{"formula": "Ti2Fe4SnC", "sg": "P4/mmm", "xc": "revTPSS", "volume per atom [A^3/atom]": 12}
{"formula": "2H-WSe₂", "sg": "P6₃/mmc", "xc": "rVV10", "volume per atom [A^3/atom]": 21, "expt.": "volume 20.15 Å³/atom (diffraction)"}
{"formula": "alpha-Fe", "xc": "PBE", "largest local spin magnetic moment μ_spin [μB]": 2.201, "expt.": "ordered moment 2.2 μB (for Fe, polarized neutron diffraction)"}
{"formula": "MgTe", "sg": "Fm-3m", "case": "+1.5% biaxial strain in the (001) plane, other dimensions held", "xc": "PBE", "strain energy per atom [meV atom⁻¹]": 4.082, "direction-averaged in-plane stress σip (positive for tension) [GPa]": 1.522}
{"formula": "NaBaZrBiO₆", "sg": "P4/nmm", "case": "-1% uniaxial strain along [110]", "xc": "r2SCAN", "strain energy per atom [meV atom⁻¹]": 1.372, "uniaxial stress (tension positive) [GPa]": -2.838}
{"formula": "Ni₂Pd₄Ge₂Si", "sg": "Pm", "xc": "PET-OMat-S (machine-learned potential)", "polycrystalline shear modulus in the Voigt-Reuss-Hill approximation [GPa]": 40.77, "E_VRH [GPa]": 111.9}
{"formula": "ZrNbN₂", "sg": "P6̄m2", "case": "-1% biaxial strain in the (0001) plane", "xc": "MACE-MPA-0 (machine-learned potential)", "strain energy per atom [meV atom⁻¹]": 3.993, "direction-averaged in-plane stress σip (positive for tension) [GPa]": -5.642}
{"formula": "InTe-I", "xc": "r2SCAN", "calculated band-gap energy [eV]": 0.2, "expt.": "band gap 0.4 eV (tetragonal TlSe-type, 77 K, scanning tunnelling spectroscopy)"}
{"formula": "Os4GeSi3", "sg": "R3", "case": "+3% biaxial strain in the (11-20) plane", "xc": "PBEsol", "remark": "doubtful: the gap is so narrow that the bands may be inverted", "hole effective mass (harmonic mean over directions) [m₀]": 0.775}
{"formula": "ordered W₀.₁₂₅Mo₀.₈₇₅N", "sg": "P3m1", "xc": "r2SCAN", "formation energy per atom [eV per atom]": -0.5}
{"formula": "Li₂CdSiTe₄", "sg": "I4̄", "xc": "r2SCAN", "polycrystalline shear modulus in the Voigt-Reuss-Hill approximation [GPa]": 11.84, "E_VRH [GPa]": 31.09, "elastic stiffness constant C11 [GPa]": 38.51, "elastic stiffness constant C12 [GPa]": 18.91, "elastic stiffness constant C13 [GPa]": 24.10}
{"formula": "Zr₂AlBiTe₂", "sg": "P4̄m2", "xc": "PBEsol", "volume per atom [A^3/atom]": 23}
{"formula": "Mg₅ZnO₆", "sg": "P31m", "xc": "r2SCAN", "cell parameter a [Å]": 5.665, "c lattice constant [Å]": 5.083, "density [g/cc]": 3.325, "mean NN distance [Å]": 1.966, "min. Mg–1NN distance [Å]": 1.961, "first-shell Mg bond distance (max.) [Å]": 1.982}
{"formula": "TiSn₃S₄Te₄", "sg": "R3m", "xc": "PET-OMat-S (machine-learned potential)", "polycrystalline shear modulus in the Voigt-Reuss-Hill approximation [GPa]": 4.22, "E_VRH [GPa]": 12.12, "elastic stiffness constant C11 [GPa]": 42.88, "elastic stiffness constant C12 [GPa]": 20.44, "elastic stiffness constant C13 [GPa]": 25.30, "elastic stiffness constant C33 [GPa]": 58.75}
{"formula": "CdGeP₂", "sg": "P4̄m2", "case": "at 2 GPa", "xc": "LDA", "remark": "doubtful", "mean density of states in a window of roughly ±0.2 eV centred on EF [states/eV per atom]": 0.087}
{"formula": "GaAlO3", "sg": "R3", "xc": "PET-OMAD-S (machine-learned potential)", "volume per atom [A^3/atom]": 9}